First-principles data

Calculations on orthorhombic Mg2Cr2S5 (Pmc21) with r2SCAN+rVV10 yield a formation energy from the elements of -1.33 eV per atom.
Calculations on the (110) surface plane of tetragonal NiIrSbO6 (P42nm) with r2SCAN+U yield a surface energy σ of 1.35 J m-2.
With r2SCAN+U, we obtain for monoclinic CaMnAl2O6 (P21) a V/N of 9.8 Å^3/atom.
With DFT (r2SCAN), we obtain for orthorhombic BaPt5In2 (Pna21) a crystallographic density Dx of 13.57 g/cc, an E_hull (compound itself excluded from the hull) of 130 meV per atom, a cohesive energy per atom of 4.96 eV per atom and a total density of states (TDOS) at EF of 0.51 per eV per atom.
Calculations on tetragonal MgAl3GeN5 (P-421m) with DFT (r2SCAN) yield a formation energy from the elements of -1.23 eV per atom.
Calculations on trigonal NiTiTe4 (P-3m1) with r2SCAN+rVV10 yield a formation energy from the elements of -0.54 eV per atom.
Calculations on Sr2ZnSiS5 (Pbca) with DFT (r2SCAN) yield a formation energy from the elements of -1.58 eV per atom.
Calculations on tetragonal InTi3N3 (P4/nmm) with r2SCAN+rVV10 yield a V/N of 12.1 Å^3/atom.
With hybrid DFT (HSE06), we obtain for rhombohedral SiO2 (R-3) a theoretical Eg (direct) of 7.77 eV. In experiments on SiO2 (P42/mnm), the optical gap is 8.75 eV (single crystal, 290 K, optical absorption threshold).
Calculations on monoclinic Mn4O5(OH)3 (Cm) with r2SCAN+U yield a formation energy from the elements of -1.69 eV per atom.
Calculations on monoclinic Li7Mn9Rh7O32 (Cm) with r2SCAN+U yield a rigidity modulus of 64 GPa and a tensile modulus of 166 GPa.
With DFT (r2SCAN), we obtain for orthorhombic SrZr2O5 (Cmme) a formation energy from the elements of -3.42 eV per atom.
With r2SCAN+rVV10, we obtain for orthorhombic SrSc2TiS6 (P212121) a crystallographic density Dx of 3.23 g/cc, an E_hull (compound itself excluded from the hull) of 28 meV per atom and a cohesive energy per atom of 5.44 eV per atom.
With DFT (r2SCAN), we obtain for orthorhombic Y4MnN5 (Pmmm) a largest site-resolved magnetic moment of 2.47 μ_B, a saturation magnetic polarisation Js of 0.03 T, an absolute value of the spin polarization at EF of 46 % and an E(lowest non-FM order) − E(FM) of -116 meV per magnetic atom.
With DFT (r2SCAN), we obtain for Li6Ba3Fe3Al3As8P (Pmmn) a bulk modulus B0 of 54 GPa.
Calculations on cubic CaCu3Ni2W2O12 (Pn-3) with r2SCAN+U yield a largest site-resolved magnetic moment of 1.71 μ_B, a saturation magnetic polarisation Js of 0.00 T and an E(lowest non-FM order) − E(FM) of -2 meV per magnetic atom.
With DFT-PBEsol, we obtain for VPdZn6 (P4/mmm) a formation energy from the elements of -0.14 eV per atom.
With r2SCAN+U+rVV10, we obtain for Co3O2(TeO3) (P-1) a theoretical VBM–CBM gap of 1.99 eV.
Calculations on monoclinic Pd2O(SO4) (P2/m) with r2SCAN+rVV10 yield a V/N of 12.4 Å^3/atom.
Calculations on tetragonal Co8Ni6Pd3Cu11 (P4/mmm) with DFT (r2SCAN) (remark: the magnetic order is undecided) yield a largest site-resolved magnetic moment of 2.00 μ_B, a saturation magnetic polarisation Js of 0.68 T, an absolute value of the spin polarization at EF of 50 % and an E(lowest non-FM order) − E(FM) of 0.0 meV per magnetic atom.
With DFT (r2SCAN), we obtain for tetragonal Sc2WCoOs4B2 (P4/mmm) a bulk modulus B0 of 231 GPa.
With DFT (r2SCAN), we obtain for cubic Pt13Cu19 (Fm-3m) a rigidity modulus of 47 GPa and a tensile modulus of 132 GPa.
Calculations on monoclinic CuNi2PtO5 (P2/m) with r2SCAN+U yield a net magnetization of 0.06 μB per atom.
With DFT (r2SCAN), we obtain for Fe11CuAl22 (P4mm) a largest site-resolved magnetic moment of 1.41 μ_B, a saturation magnetic polarisation Js of 0.00 T, an absolute value of the spin polarization at EF of 0.00 % and an E(lowest non-FM order) − E(FM) of -25 meV per magnetic atom.